DFT results

Al3NbO12P2 in P-1 by r²SCAN -> net spin moment 0.00 Bohr magnetons per atom
NbLiF6 in R-3 by optB86b-vdW -> net spin moment 0.00 Bohr magnetons per atom
Ba3Ge2Si2Se in I4cm by r²SCAN -> net spin moment 0.00 Bohr magnetons per atom
RbYO2 in P63/mmc by r²SCAN -> net spin moment 0.00 Bohr magnetons per atom
AlNi4GeSi2 in P1 by r²SCAN -> net spin moment 0.00 Bohr magnetons per atom
AgBi12In19O48 in P1 by r2SCANh -> net spin moment 0.00 Bohr magnetons per atom
ZnN2H4 in I-43m by r²SCAN -> net spin moment 0.00 Bohr magnetons per atom
Be8TiGe7P16 in P-4 by r2SCANh -> net spin moment 0.00 Bohr magnetons per atom
Al31ZnAs31Po in Cm by r2SCANh -> net spin moment 0.00 Bohr magnetons per atom
AuCs3O in Pnma by r²SCAN -> net spin moment 0.00 Bohr magnetons per atom
SnSr6O8 in Fm-3m by r²SCAN -> net spin moment 0.00 Bohr magnetons per atom
WScBaNaO6 in F-43m by HSE06 -> net spin moment 0.00 Bohr magnetons per atom
hexagonal ZnRbF3 in P63/mmc by r²SCAN -> net spin moment 0.00 Bohr magnetons per atom
KTiIO6 in P312 by r2SCAN+rVV10 -> net spin moment 0.00 Bohr magnetons per atom
K2C3O3N3H in Cmcm by r²SCAN -> net spin moment 0.00 Bohr magnetons per atom
MnPtGe in P-62m by r²SCAN (remark: the magnetic order is undecided) -> net spin moment 0.00 Bohr magnetons per atom [measured: MnPtGe (P-62c): saturation moment per atom 1.1 μB (powder, 1.8 K, SQUID magnetometry)]
Hf15PdZn16O48 in R3 by HSE06 -> net spin moment 0.00 Bohr magnetons per atom
B2SO6 in I4/m by r2SCAN+rVV10 -> net spin moment 0.00 Bohr magnetons per atom
Cu5O6 in C2/m by r2SCAN+U+rVV10 -> net spin moment 0.00 Bohr magnetons per atom
Ti4AuN3 in P63/mmc by r²SCAN -> net spin moment 0.00 Bohr magnetons per atom
Pd2HoSi in Pnma by r²SCAN (remark: 4f moments left out) -> net spin moment 0.00 Bohr magnetons per atom [measured: saturation moment per atom 1.92 μB (Fe3C type)]
Ir3ThCsSi3 in P4/nmm by r2SCAN+rVV10 -> net spin moment 0.00 Bohr magnetons per atom
Sc4CsO2N3 in R-3m by r2SCAN+rVV10 -> net spin moment 0.00 Bohr magnetons per atom
MnFe3SiTe2Cl2 in P3m1 by r²SCAN (remark: the magnetic order is undecided) -> net spin moment 0.20 Bohr magnetons per atom